Simulation summary

Within PBEsol+D3, CuAu-type copper indium selenide (+2% biaxial strain in the (001) plane) is found to have a lowest q = 0 optical phonon frequency ν_opt (minus sign if imaginary) of 49.15 1/cm. Within MACE-MPA-0 (machine-learned potential), NaSn3 (space group Pm-3m) (+1.2% uniaxial strain along [001]) is found to have a lowest q = 0 optical phonon frequency ν_opt (minus sign if imaginary) of 38.22 1/cm. Within EAM (force field), Fe2CoPd (space group Cmmm) is found to have a lowest q = 0 optical phonon frequency ν_opt (minus sign if imaginary) of 83.01 1/cm. fluorite-type nickel disilicide (-4.5% uniaxial strain along [001]) was studied in GFN1-xTB (tight binding), where its lowest q = 0 optical phonon frequency ν_opt (minus sign if imaginary) equals 146.5 1/cm. InGaPAs (space group R3m) (+1.5% biaxial strain in the (0001) plane, other dimensions held) was studied in DFT-LDA, where its lowest q = 0 optical phonon frequency ν_opt (minus sign if imaginary) equals 56.87 1/cm. Within GGA-PBE, a 2D form of aluminium nitride is found to have a lowest q = 0 optical phonon frequency ν_opt (minus sign if imaginary) of 417.2 1/cm. Within SevenNet-l3i5 (machine-learned potential), Pb4ZrO6 (space group R-3c) is found to have a lowest q = 0 optical phonon frequency ν_opt (minus sign if imaginary) of -129.7 1/cm. SnSi3O8 (space group R3m) was studied in MACE-MPA-0 (machine-learned potential), where its lowest q = 0 optical phonon frequency ν_opt (minus sign if imaginary) equals -210.1 1/cm. wurtzite gallium monophosphide (space group P6_3mc) was studied in GGA-PBE, where its lowest q = 0 optical phonon frequency ν_opt (minus sign if imaginary) equals 74.72 1/cm. sodium metaborate (space group P2_1/c) was studied in SevenNet-0 (machine-learned potential), where its lowest q = 0 optical phonon frequency ν_opt (minus sign if imaginary) equals 36.66 1/cm. lithium niobite (space group P6_3/mmc) (+0.5% biaxial strain in the (0001) plane) was studied in GGA-PBE, where its lowest q = 0 optical phonon frequency ν_opt (minus sign if imaginary) equals 64.13 1/cm, its average high-frequency dielectric constant equals 8.700 and its long-wavelength index of refraction (isotropic average) equals 2.950. Within r²SCAN, tin(IV) oxide (space group P6_222) is found to have a lowest q = 0 optical phonon frequency ν_opt (minus sign if imaginary) of -90.43 1/cm, an average high-frequency dielectric constant of 2.767, a long-wavelength index of refraction (isotropic average) of 1.663 and a birefringence (n_e − n_o) of 0.017. In experiments on SnO2 (P42/mnm), the refractive index is 1.997 (at 589 nm). In experiments on SnO2 (cassiterite, P42/mnm), the size of the birefringence is 0.096 (at 589 nm, mean value, natural mineral). In experiments on SnO2 (rutile, P42/mnm), the electronic permittivity is 3.92 (low temperature). BaAl2 (space group Fd-3m) was studied in GGA-PBEsol, where its lowest q = 0 optical phonon frequency ν_opt (minus sign if imaginary) equals 96.28 1/cm. lead zirconate titanate 50/50 (space group Pmm2) (started as Pmm2) was studied in GGA-PBE, where its lowest q = 0 optical phonon frequency ν_opt (minus sign if imaginary) equals 45.22 1/cm, its average high-frequency dielectric constant equals 6.145 and its long-wavelength index of refraction (isotropic average) equals 2.479. Experiment gives PbZr0.5Ti0.5O3 (alloy, P4mm) a refractive index of 2.54 (film, ellipsometry at 633 nm). Experiment gives PbZr0.5Ti0.5O3 (perovskite, P4mm) an electronic permittivity of 5.64 (film, spectroscopic ellipsometry). CsCl-type RbBr (space group Pm-3m) (+0.75% uniaxial strain along [110]) was studied in r²SCAN, where its lowest q = 0 optical phonon frequency ν_opt (minus sign if imaginary) equals 76.25 1/cm. Within SevenNet-0 (machine-learned potential), SrCo2ZrO6 (space group P4/mmm) is found to have a lowest q = 0 optical phonon frequency ν_opt (minus sign if imaginary) of -219.3 1/cm. Within PET-MAD-S 1.6+D3(BJ) (machine-learned potential), GaBNAs (space group P-6m2) (on the lattice of AlBNAs) is found to have a lowest q = 0 optical phonon frequency ν_opt (minus sign if imaginary) of 27.80 1/cm. Within r²SCAN, In2ScGaO6 (space group P-6m2) is found to have a lowest q = 0 optical phonon frequency ν_opt (minus sign if imaginary) of 80.46 1/cm. Mg4PI5 (space group P-62m) was studied in optB88-vdW, where its lowest q = 0 optical phonon frequency ν_opt (minus sign if imaginary) equals -124.3 1/cm. Within SevenNet-l3i5 (machine-learned potential), Pt4CuAl10 (space group I4/mmm) is found to have a lowest q = 0 optical phonon frequency ν_opt (minus sign if imaginary) of 33.35 1/cm. Within GFN1-xTB (tight binding), SiGe (space group R-3m) (-1.5% biaxial strain in the (11-20) plane, other dimensions held) is found to have a lowest q = 0 optical phonon frequency ν_opt (minus sign if imaginary) of 59.41 1/cm. Within SevenNet-l3i5 (machine-learned potential), YScAl2O6 (space group Imm2) is found to have a lowest q = 0 optical phonon frequency ν_opt (minus sign if imaginary) of -49.31 1/cm. CuPt-ordered Ga2PAs (space group R3m) was studied in GFN1-xTB (tight binding), where its lowest q = 0 optical phonon frequency ν_opt (minus sign if imaginary) equals 58.80 1/cm. W2NbSi6 (space group Fmmm) was studied in SevenNet-0 (machine-learned potential), where its lowest q = 0 optical phonon frequency ν_opt (minus sign if imaginary) equals 74.70 1/cm. Be2ScN2Cl (space group P-6m2) was studied in SevenNet-l3i5+D3(BJ) (machine-learned potential), where its lowest q = 0 optical phonon frequency ν_opt (minus sign if imaginary) equals 81.00 1/cm. theta-TaN (space group P-6m2) was studied in r²SCAN, where its lowest q = 0 optical phonon frequency ν_opt (minus sign if imaginary) equals 529.8 1/cm. BeZn3Te4 (space group P3m1) was studied in PET-OMat-S (machine-learned potential), where its lowest q = 0 optical phonon frequency ν_opt (minus sign if imaginary) equals 33.15 1/cm. V2MnCoBi2 (space group R3m) was studied in GGA-PBE, where its lowest q = 0 optical phonon frequency ν_opt (minus sign if imaginary) equals 83.07 1/cm. Within rVV10, CdCl2-type CoCl2 (space group R-3m) (-1.6% uniaxial strain along [11-20]) is found to have a lowest q = 0 optical phonon frequency ν_opt (minus sign if imaginary) of 150.5 1/cm. stannous sulfide (space group Pnma) (-2% uniaxial strain along [001]) was studied in GGA-PBEsol, where its lowest q = 0 optical phonon frequency ν_opt (minus sign if imaginary) equals 35.97 1/cm. Within r²SCAN, Cd5HgS3Se3 (space group P3m1) is found to have a lowest q = 0 optical phonon frequency ν_opt (minus sign if imaginary) of 18.08 1/cm. Within r²SCAN, beta-Ti3Au (space group Pm-3n) (+0.8% biaxial strain in the (001) plane) is found to have a lowest q = 0 optical phonon frequency ν_opt (minus sign if imaginary) of 103.3 1/cm.